Benchmark for C26H17F2NO4 (P-1)

Volume. In the lab it is 10.11 Å³/atom (173 K, diffraction). Calculations give 9.62 Å³/atom with SevenNet-l3i5+D3(BJ) (machine-learned potential) and 9.691 Å³/atom with rVV10.